DFT results

formula; symmetry; case; theory; remark; result; measured
γ-InSe; R3m; +2.4% biaxial strain in the (0001) plane, other dimensions held; mTASK; -; calculated lowest direct bandgap 1.313 eV; unstrained InSe (rhombohedral, R3m): smallest direct gap = 1.35 eV
InSbSeTe2; C2/m; fixed BiSbSeTe2 cell; HSE06+D3(BJ); -; calculated lowest direct bandgap 0.328 eV; -
CaF6NaY; P3; -; HSE06 hybrid DFT; -; "calculated lowest direct bandgap 9.828 eV; polycrystalline shear modulus in the Voigt-Reuss-Hill approximation 45.30 GPa; Young's modulus E in the Hill approximation 115.0 GPa; c11 138.3 GPa; c12 51.24 GPa; c13 55.10 GPa"; -
ordered Cd0.25Zn0.75S; Amm2; -1.6% (001) biaxial strain; HSE06 hybrid DFT; -; calculated lowest direct bandgap 2.826 eV; Cd0.25Zn0.75S (alloy, P63mc): band gap = 3.2 eV (film, optical absorption)
ordered K0.5Na0.5AgC2N2; P2/m; 6 GPa; HSE06 hybrid DFT; -; calculated lowest direct bandgap 3.847 eV; -
Al2CO; P-4m2; -1% (001) biaxial strain; RS-DDH; -; calculated lowest direct bandgap 2.474 eV; -
LiCd2GaS4; I-42m; +3% biaxial strain in the (001) plane, other dimensions held; HSE06 hybrid DFT; -; "calculated lowest direct bandgap 2.877 eV; energy relative to the unstrained structure 12.88 meV/atom; mean in-plane stress σ_∥ (positive = tensile) 2.832 GPa"; -
zincblende MgTe; -; +2.25% shear deformation between [001] and [110]; HSE06 hybrid DFT; -; calculated lowest direct bandgap 3.202 eV; unstrained MgTe (F-43m): band gap = 3.5 eV (quoted in the Experimental column of Table 1)
In3GaAlN5; R3m; -3% biaxial strain in the (10-10) plane; HSE06 hybrid DFT; -; "calculated lowest direct bandgap 1.353 eV; energy relative to the unstrained structure 23.99 meV/atom; mean in-plane stress σ_∥ (positive = tensile) -9.556 GPa"; -
RbLi2Bi; R-3m; -; HSE06 hybrid DFT; -; "calculated lowest direct bandgap 0.674 eV; directional harmonic mean hole mass ⟨1/m_h*⟩⁻¹ 0.226 m₀"; -
Ga2InP3; I-4m2; -; HSE06 hybrid DFT; -; calculated lowest direct bandgap 2.103 eV; -
Ca2LaNbO6; R3; -1% (0001) biaxial strain; r2SCANh; -; calculated lowest direct bandgap 5.167 eV; -
AgInTe2O8; C2/m; +3% biaxial strain in the (001) plane; r2SCANh; doubtful: it relaxed to a cell whose proportions differ from the given one's by over 8%; "calculated lowest direct bandgap 1.312 eV; energy relative to the unstrained structure 5.975 meV/atom; mean in-plane stress σ_∥ (positive = tensile) 2.165 GPa"; -
Mg2O3Zn; P4/nmm; -; HSE06 hybrid DFT; -; calculated lowest direct bandgap 4.938 eV; -
Ba2AuAlO4; P4/mmm; -; GGA-PBEsol; -; calculated lowest direct bandgap 1.937 eV; -
GaPt2SbZr2; I-42d; +1.6% [110] uniaxial strain; HSE06 hybrid DFT; -; calculated lowest direct bandgap 1.327 eV; -